mTASK predicts that BaHo2PdO5 (space group P4/mbm) has a maximum spin magnetic moment on a single atom of 3.902 μ_B.

r2SCAN meta-GGA predicts that CoCu2SiO5 (space group C2/m, monoclinic) has a maximum spin magnetic moment on a single atom of 2.650 μ_B.

r²SCAN+rVV10 gives the (11-20) surface of KCrO2 (space group P63/mmc) (7.6 Å film) (remark: not the ground state) a maximum spin magnetic moment on a single atom of 2.623 μ_B.

HSE06 hybrid DFT predicts that the AuNiPd2 (110) surface (space group P4/mmm, tetragonal) (film thickness 7.9 Å) has a maximum spin magnetic moment on a single atom of 1.524 μ_B.

HSE06 hybrid DFT predicts that NiLa2O4 (space group Cmce, orthorhombic) (remark: doubtful: the run may have ended in a false, metastable or unconverged electronic or spin state) has a maximum spin magnetic moment on a single atom of 0.491 μ_B. As measured, it has an ordered moment of 1.7 μB (for Ni, roughly, by neutron diffraction).

HSE06 hybrid DFT gives a neutral vacancy on the Cl sublattice (site 2 of 2) in MoO2Cl2 (space group Cc, monoclinic) (supercell of 30 atoms) (remark: doubtful: the result may have an error that comes from the set-up or the analysis) a maximum spin magnetic moment on a single atom of 0.430 μ_B.

LDA+U predicts that spinel GeCu2O4 (space group I41/amd) has a maximum spin magnetic moment on a single atom of 0.642 μ_B. In the lab, it shows an ordered moment of 0.89 μB (for Cu, 2 K, neutron powder diffraction).

DD-r²SCANH predicts that a neutral vacancy on the Br sublattice (1-fold site) in TeBr4 (space group C2/c, monoclinic) (supercell of 30 atoms) (remark: doubtful: differences from other cells or methods may come from unequal k-meshes, smearings or other settings) has a maximum spin magnetic moment on a single atom of 0.554 μ_B.

WC predicts that the (100) surface of LaCoSb2 (space group P4/nmm) (4.3 Å film) has a maximum spin magnetic moment on a single atom of 0.000 μ_B.

Hartree-Fock gives MoCaSiO5 (space group C2/c, monoclinic) a maximum spin magnetic moment on a single atom of 1.345 μ_B.

r2SCAN meta-GGA gives the (11-20) surface of MgSnCoF6 (space group P312) (8.0 Å film) a maximum spin magnetic moment on a single atom of 2.677 μ_B.

GGA-PBEsol gives vanadium replacing Al in Rh2O3(II)-type Al2O3 (1 out of 16) (remark: doubtful: two programs disagree under PBEsol) a maximum spin magnetic moment on a single atom of 1.545 μ_B.